DFT results

* rhombohedral ordered Ga0.5Al1.5O3 (R3, #146), neutral antisite Ga on the Al sublattice (GaAl) (site 2 of 3), supercell of 40 atoms: PBEsol+D3 calculated largest energy gap near the Fermi level 4.304 eV, calculated E_LUMO − E_HOMO 4.304 eV; vs experiment: Ga0.5Al1.5O3 (alloy, R-3c): band gap 7.88 eV (film, XPS energy-loss onset)
* rhombohedral F12 O1 Rb2 Zr3 (R-3m, #166), Tl at the Rb position (TlRb) (site 3 of 3), 1 of 4 replaced: DFT (LDA) calculated largest energy gap near the Fermi level 4.821 eV, calculated E_LUMO − E_HOMO 4.821 eV
* monoclinic In1 N6 Sc5 (P2/m, #10), C at the N position (CN) (site 1 of 4), 1 of 12 replaced: DFT-PBE calculated largest energy gap near the Fermi level 0.323 eV, calculated E_LUMO − E_HOMO 0.000 eV
* MgY2Te4 (P-6m2), neutral Y vacancy, 28-atom cell: PBE0 calculated largest energy gap near the Fermi level 1.256 eV, calculated E_LUMO − E_HOMO 0.865 eV, maximum local spin moment 0.906 μ_B
* trigonal ordered WSe0.5Te1.5 (P3m1, #156), neutral antisite Te on the Se sublattice (TeSe), supercell of 24 atoms: LAK calculated largest energy gap near the Fermi level 0.902 eV, calculated E_LUMO − E_HOMO 0.902 eV
* cubic Cs1 I6 Rb1 Sn1 (F-43m, #216): PBE0 calculated largest energy gap near the Fermi level 2.092 eV, calculated E_LUMO − E_HOMO 1.396 eV
* MoO3, Ta substituting for Mo in a sheet, 25% Ta: HSE06@PBE (remark: doubtful) calculated largest energy gap near the Fermi level 1.895 eV
* cubic perovskite SrSiO3, neutral Sr monovacancy (VSr), supercell of 40 atoms: r2SCAN+rVV10 calculated largest energy gap near the Fermi level 3.661 eV, calculated E_LUMO − E_HOMO 0.000 eV
* monoclinic ordered Hf0.5Ti0.5O2 (P21, #4), neutral O monovacancy (VO) (site 4 of 4), supercell of 24 atoms: DFT-r2SCAN calculated largest energy gap near the Fermi level 2.151 eV, calculated E_LUMO − E_HOMO 0.822 eV; vs experiment: Hf0.5Ti0.5O2 (orthorhombic, Pbcn): optical gap 3.42 eV (film, as deposited, indirect allowed transition, XPS Hf:Ti 0.48:0.52, optical absorption)
* orthorhombic Al3 As1 P2 (Imm2, #44), Ga at the Al position (GaAl) (next to 1 As and 3 P), 1 of 15 replaced: DFT (LDA) calculated largest energy gap near the Fermi level 1.314 eV, calculated E_LUMO − E_HOMO 1.314 eV
* monoclinic ordered Ge1.5Si1.5N4 (C2, #5), Al at the Si position (AlSi) (site 1 of 2), 1 of 6 replaced: DFT-PBEsol calculated largest energy gap near the Fermi level 2.690 eV, calculated E_LUMO − E_HOMO 0.000 eV
* tetragonal Mg2 O3 Zn1 (I4/mmm, #139), with +1.6% equibiaxial strain applied parallel to (001): DFT (LDA) calculated largest energy gap near the Fermi level 2.393 eV, calculated E_LUMO − E_HOMO 2.393 eV